Computed values

ordered Sn$_{0.375}$Ge$_{0.625}$Se$_{0.625}$Te$_{0.375}$ [Pm, No. 6] was studied in DFT-LDA, where its computed widest gap near the Fermi level equals 0.500 eV and its computed gap between filled and empty levels equals 0.500 eV. Experimentally, undoped PtS (P42/mmc) has an optical gap of 0.8 eV (300 K, direct). Within HSE06 hybrid DFT, a Co dopant on a Pt site (Co$_{\mathrm{Pt}}$) (site 3 of 3) in PtS [P4$_2$/m, No. 84] (doped with 6.25% cobalt) is found to have a computed widest gap near the Fermi level of 1.161 eV, a computed gap between filled and empty levels of 1.161 eV, a net spin moment of the cell of 1 μB and a largest spin moment on one atom of 1.101 μB. Experiment gives GeTe (R3m) an optical gap of 0.5 eV. Within r2SCAN+rVV10, α-GeTe is found to have a computed widest gap near the Fermi level of 0.519 eV and a computed gap between filled and empty levels of 0.519 eV. Measurements on AgCNS (C2/c) find a band gap of 3.4 eV (powder, nanostructure, diffuse reflectance). A vanadium dopant on an Ag site in orthorhombic AgCNS (substituted fraction x = 1/8) was studied in HSE06 hybrid DFT (remark: doubtful), where its computed widest gap near the Fermi level equals 1.495 eV. Within r2SCANh, Al$_3$P$_2$As [P$\bar{4}$m2, No. 115] is found to have a computed widest gap near the Fermi level of 2.251 eV and a computed gap between filled and empty levels of 2.251 eV. Within GW (G₀W₀@PBE), La substituting for Y in beta-Y2Si2O7 [C2/m] (1 in 6) is found to have a computed widest gap near the Fermi level of 7.333 eV and a computed gap between filled and empty levels of 7.333 eV. Neutral Cu in an interstitial position (Cu$_{\mathrm{i}}$) in ordered Cs$_{0.5}$K$_{0.5}$MgSb [P4mm, No. 99] (cell size N$_{atoms}$ = 24) was studied in r2SCAN meta-GGA, where its computed widest gap near the Fermi level equals 0.834 eV and its computed gap between filled and empty levels equals 0.165 eV. In2Al2P3As [Fmm2] was studied in HSE06 hybrid DFT, where its computed widest gap near the Fermi level equals 2.023 eV and its computed gap between filled and empty levels equals 2.023 eV. In the lab, Ga0.25Al0.75N (alloy, wurtzite, P63mc) shows a band gap of 5.25 eV (film, 300 K, deep-UV photoluminescence). A Si dopant on a Ga site (Si$_{\mathrm{Ga}}$) in ordered Ga$_{0.25}$Al$_{0.75}$N [P2$_1$, No. 4] (substituted fraction x = 1/4) was studied in mTASK, where its computed widest gap near the Fermi level equals 5.146 eV and its computed gap between filled and empty levels equals 0.000 eV. Within optB88-vdW, FeOBr [P2/c, No. 13] is found to have a computed widest gap near the Fermi level of 0.312 eV and a computed gap between filled and empty levels of 0.312 eV. ordered Cd$_{0.125}$Hg$_{0.5}$Zn$_{0.375}$S [P3m1, No. 156] was studied in HSE06 hybrid DFT, where its computed widest gap near the Fermi level equals 1.046 eV and its computed gap between filled and empty levels equals 1.046 eV. A Sb dopant on an As site (Sb$_{\mathrm{As}}$) in ordered InP$_{0.75}$As$_{0.25}$ [Pmm2, No. 25] (substituted fraction x = 1/4) was studied in evGW0@r2SCAN, where its computed widest gap near the Fermi level equals 0.729 eV and its computed gap between filled and empty levels equals 0.729 eV. Within HSE06 hybrid DFT, a C dopant on an O site (C$_{\mathrm{O}}$) (site 3 of 3) in CaV$_2$O$_6$ [C2/m, No. 12] (substituted fraction x = 1/18) is found to have a computed widest gap near the Fermi level of 2.446 eV, a computed gap between filled and empty levels of 2.446 eV and a net spin moment of the cell of 2 μB. Cd7Se6Te [I-4m2] was studied in HISS, where its computed widest gap near the Fermi level equals 1.649 eV and its computed gap between filled and empty levels equals 1.649 eV. ordered ZnS$_{0.2}$Se$_{0.4}$Te$_{0.4}$ [Cm, No. 8] was studied in DFT-LDA, where its computed widest gap near the Fermi level equals 0.835 eV and its computed gap between filled and empty levels equals 0.835 eV. Within TM, Mg$_2$AgInSe$_4$ [I$\bar{4}$2m, No. 121] is found to have a computed widest gap near the Fermi level of 1.417 eV and a computed gap between filled and empty levels of 1.417 eV. Within HSE06 hybrid DFT, layered hexagonal MgMoN$_2$ is found to have a computed widest gap near the Fermi level of 1.252 eV and a computed gap between filled and empty levels of 1.252 eV. When WO3 (phase not stated) is measured, the band gap is 2.8 eV (orthorhombic). Within DFT-LDA, WO3 [P212121] is found to have a computed widest gap near the Fermi level of 1.437 eV and a computed gap between filled and empty levels of 1.437 eV. In experiments on undoped HgO (Pnma), the band gap is 2.2 eV (at an unstated temperature). An Ag dopant on a Hg site (Ag$_{\mathrm{Hg}}$) in HgO [C2/c, No. 15] (substituted fraction x = 1/18) was studied in HSEsol, where its computed widest gap near the Fermi level equals 1.535 eV, its computed gap between filled and empty levels equals 1.535 eV, its net spin moment of the cell equals 1 μB and its largest spin moment on one atom equals 0.456 μB. An Al dopant on a Zn site (Al$_{\mathrm{Zn}}$) in Cd$_2$ZnSSe$_2$ [P3m1, No. 156] (substituted fraction x = 1/4) was studied in HSE06 hybrid DFT, where its computed widest gap near the Fermi level equals 1.511 eV and its computed gap between filled and empty levels equals 0.000 eV. Within HSE06 hybrid DFT, a neutral Rb vacancy in CsRbMg2Bi2 [P4mm] (24-atom cell) is found to have a computed widest gap near the Fermi level of 0.967 eV and a computed gap between filled and empty levels of 0.000 eV. Se substituting for Te (site 5 of 7) in Bi2Sb4S2Te7 [P3m1] (1 in 21) was studied in TPSSh, where its computed widest gap near the Fermi level equals 0.524 eV and its computed gap between filled and empty levels equals 0.524 eV. When undoped Ni3V2O8 (Kagome staircase, Cmce) is measured, the band gap is 2.29 eV (single crystal, 300 K, optical absorption). Within HISS, a Nb dopant on a vanadium site (Nb$_{\mathrm{V}}$) in kagome-staircase Ni$_3$V$_2$O$_8$ (substituted fraction x = 1/4) is found to have a computed widest gap near the Fermi level of 4.289 eV, a computed gap between filled and empty levels of 4.289 eV, a net spin moment of the cell of 12 μB and a largest spin moment on one atom of 1.756 μB. Within HSE06+D3(BJ), ordered GaTe$_{0.625}$S$_{0.375}$ [P3m1, No. 156] is found to have a computed widest gap near the Fermi level of 0.730 eV and a computed gap between filled and empty levels of 0.730 eV.